DFT (PBE) run on ordered InP0.25As0.75 (P3m1, trigonal) finished: incompressibility = 51 GPa
MACE-MPA-0+D3(BJ) (machine-learned potential) run on In2GaAlO6 (Cm, monoclinic) finished: incompressibility = 153 GPa
DFT (PBEsol) run on rock-salt TiC (Fm-3m, cubic) finished: incompressibility = 267 GPa [expt.: bulk modulus = 242.2 GPa (rock-salt)]
rev-vdW-DF2 run on BP (P-6m2, hexagonal) finished: incompressibility = 71 GPa [expt.: BP (F-43m): bulk modulus = 173 GPa]
PET-OMAD-S (machine-learned potential) run on Ti3HfCN3 (R3m, rhombohedral) finished: incompressibility = 250 GPa
PET-OMAD-S (machine-learned potential) run on ordered Sn0.4Si0.6C (R3m, rhombohedral) finished: incompressibility = 173 GPa
DFT-LDA run on ordered In0.5Ga0.5Sb (P3m1, trigonal) finished: incompressibility = 50 GPa
PET-OMat-S (machine-learned potential) run on rock-salt GaN (Fm-3m, cubic), at a pressure of 10 GPa finished: incompressibility = 246 GPa [expt.: GaN (NaCl type, Fm-3m): bulk modulus = 208 GPa (high-pressure phase, equation-of-state fit, high-pressure X-ray diffraction)]
revPBE run on SnGeS2 (Cm) finished: incompressibility = 29 GPa
PET-OMat-S (machine-learned potential) run on Ru2PtNi2Si10 (R3m, rhombohedral) finished: incompressibility = 148 GPa
PET-OMat-S+D3(BJ) (machine-learned potential) run on MgSiN2 (P3m1) finished: incompressibility = 157 GPa [expt.: MgSiN2 (Pna21): bulk modulus = 184 GPa (powder)]
PET-OMat-S (machine-learned potential) run on vacancy-ordered double perovskite Cs2WCl6 finished: incompressibility = 9 GPa
DFT (PBEsol) run on ordered BeSe0.25S0.75 (P-43m, cubic) finished: incompressibility = 92 GPa
vdW-DF-cx run on PbCdO2 (Pmma, orthorhombic) (remark: doubtful: it relaxed to a cell whose proportions differ from the given one's by over 8%) finished: incompressibility = 105 GPa
SevenNet-l3i5 (machine-learned potential) run on FeCo2Ni (P-6m2, hexagonal) finished: incompressibility = 431 GPa
DFT (PBE) run on LuNbO4 (Cmmm, orthorhombic) finished: incompressibility = 176 GPa
DFT (PBEsol) run on CdLiBi (P4/nmm, tetragonal) finished: incompressibility = 41 GPa
DFT (PBEsol) run on RbCdSb (P4/nmm), on the lattice of KCdSb finished: incompressibility = 33 GPa
SevenNet-0 (machine-learned potential) run on CGe4Si7 (Cm, monoclinic) finished: incompressibility = 76 GPa
optB88-vdW run on zinc-blende AlP finished: incompressibility = 82 GPa [expt.: bulk modulus = 95 GPa]
DFT (PBE) run on In3BP4 (P-43m, cubic) finished: incompressibility = 74 GPa
PET-OMat-S (machine-learned potential) run on LaIn3 (Pm-3m) finished: incompressibility = 48 GPa
RPBE run on Ca2SbF (P4/mmm, tetragonal) finished: incompressibility = 46 GPa
SevenNet-l3i5 (machine-learned potential) run on BaAl2HfO6 (P4/mmm) finished: incompressibility = 186 GPa